## Ba₂TiSe₄ (100) surface in I4/mmm, 7.4 Å film
HSE06 results
remark: doubtful: the cell's symmetry or starting geometry may have kept it from a lower structure
calculated Eg: 0.5 eV

## Rb₂AgNbSe₄ (100) surface in Fddd, 7.5 Å film
r2SCAN results
calculated Eg: 0.0 eV

## TaNbSn in I4mm, (100) surface, 12.3 Å film
HSEsol results
calculated Eg: 0.0 eV

## BaGe₃Se₄ in Pm
evGW0@r²SCAN results
calculated Eg: 0.9 eV

## RhNiP (10-10) surface in P-62m, 10.2 Å film
PBEsol results
calculated Eg: 0.0 eV

## LaFeSi₂ in P2₁/m
BEEF-vdW results
calculated Eg: 0.0 eV

## La₂WO₆ (010) surface in Pmn2₁, 8.8 Å film
BLYP results
calculated Eg: 3.2 eV

## UReB₄ (010) surface in Cmmm, 4.6 Å film
HSE06 results
calculated Eg: 0.0 eV

## Mg₃HfNi₄ (110) surface in P4/mmm, 8.7 Å film
HSE06 results
calculated Eg: 0.0 eV

## SnS in I4/m
HSE06 results
calculated Eg: 1.8 eV
experiment: SnS (Pnma): band gap 1.06 eV (single crystal, XPS and inverse photoemission)

## NiAlGe in F-43m, (110) surface, 5.9 Å film
r²SCAN+rVV10 results
calculated Eg: 0.0 eV

## Zr₂PtGe, (010)-oriented film, about 8 Å thick (on the ordered crystal's own axes), with Ag for the outermost Pt
HSE06 results
calculated Eg: 0.0 eV

## Cs2SnCl2At2 in I4/mmm
HSE06 results
calculated Eg: 2.1 eV

## MgAu₆Zn₅ (001) surface in Immm, 19.7 Å film
r²SCAN+SOC results
calculated Eg: 0.0 eV

## Pt₃Al₂ (0001) surface in P6₃/mmc, 6.5 Å film
SOGGA results
calculated Eg: 0.0 eV

## CaYAgS3 in P21/m
HSEsol results
calculated Eg: 1.9 eV

## La2NiPtO6 in P21/c
r²SCAN+rVV10 results
calculated Eg: 1.7 eV

## SrIn5 in P6/mmm
HISS results
calculated Eg: 0.0 eV

## Ti4AlGeN2 in P-6m2, (11-20) surface, 7.4 Å film
r2SCAN results
calculated Eg: 0.0 eV

## SnPt₃S₄Se₄ in Cm, free-standing 2D crystal, 2 layers
HSE12+SOC results
calculated Eg: 1.5 eV

## ordered AlSb₀.₅As₀.₅ in Cmmm
sX-LDA results
calculated Eg: 1.2 eV

## TaMn (110) surface in Pm-3m, 10.7 Å film
HISS results
calculated Eg: 0.0 eV

## MgHf2Ni2 in P4/mbm, (100) surface, 14.4 Å film
PBEsol results
calculated Eg: 0.0 eV

## Pd5Al2 in C2/c, (001) surface, 7.1 Å film
HSE06 results
calculated Eg: 0.0 eV